Simulation summary

When cubic Fe₇Pt (Im-3m) is calculated with WC, the D(E) averaged from about 0.2 eV below to about 0.2 eV above EF is 0.628 states/eV per atom, the near-EF spin polarization is -21.61 % and the highest spin magnetic moment among all atomic sites is 2.686 μ_B.

We ran DFT-PBEsol on SrAu4In (F-43m) and found that its D(E) averaged from about 0.2 eV below to about 0.2 eV above EF is 0.575 states/eV per atom, its G_VRH is 21.30 GPa, its Young's modulus (Voigt–Reuss–Hill average) is 59.64 GPa, its elastic stiffness constant C11 is 118.3 GPa, its elastic stiffness constant C12 is 90.07 GPa and its elastic stiffness constant C44 is 28.09 GPa.

When orthorhombic Be₂PN₃ (Cmc2₁) is calculated with PET-OMAD-S (machine-learned potential), the mean atomic volume is 7.8 A^3/atom.

We ran r2SCAN-L on cubic Ti₃Cu (Fm-3m) (remark: doubtful: the cells may be in different spin or electronic states, so their differences needn't come from the stated change) and found that its mean atomic volume is 16.0 A^3/atom. In the lab, Ti3Cu (P4/mmm) shows a volume of 15.53 Å³/atom (diffraction).

We ran DFT-PBEsol on trigonal Ca₃N₂ (P-3m1) (remark: without LO-TO splitting) and found that its ω_max(Γ) is 410 cm⁻¹.

We ran DFT-HSE06 on orthorhombic ScAlTa₂O₈ (Cmmm) and found that its theoretical electronic band gap is 3.94 eV.

When orthorhombic ScAgSnS₃ (Cmc2₁) is calculated with DFT-HSE06, the highest Γ-point phonon frequency of the simulation cell is 351.8 cm⁻¹.

When orthorhombic YNiIn₂ (Cmcm) is calculated with SCAN, the D(E) averaged from about 0.4 eV below to about 0.4 eV above EF is 0.427 states/eV per atom.

We ran PET-MAD-S 1.6+D3(BJ) (machine-learned potential) on monoclinic InSbSTe₂ (C2/m) and found that its bulk modulus B0 is 30 GPa.

When triclinic ordered HgAs₁.₂₅P₀.₇₅ (P1) is calculated with PET-OMat-S (machine-learned potential), the G_VRH is 19.94 GPa, the Young's modulus (Voigt–Reuss–Hill average) is 51.82 GPa, the highest Γ-point phonon frequency of the simulation cell is 344.8 cm⁻¹, the mixing enthalpy with respect to Pna21 HgP₂ and Pna21 HgAs₂ is 25.98 meV per atom, the Poisson's ratio (Hill) is 0.300 and the isotropic aggregate VP is 3.288 km s⁻¹.

When monoclinic KClF₂ (C2/m) is calculated with PET-MAD-S 1.6+D3(BJ) (machine-learned potential) (remark: doubtful: it relaxed to a cell whose proportions differ from the given one's by over 8%), the E_f is -1.87 eV atom⁻¹.

We ran DFT-HSE06 on tetragonal Cs₂ZnSiTe₄ (I-42m) and found that its theoretical lowest direct bandgap is 2.396 eV.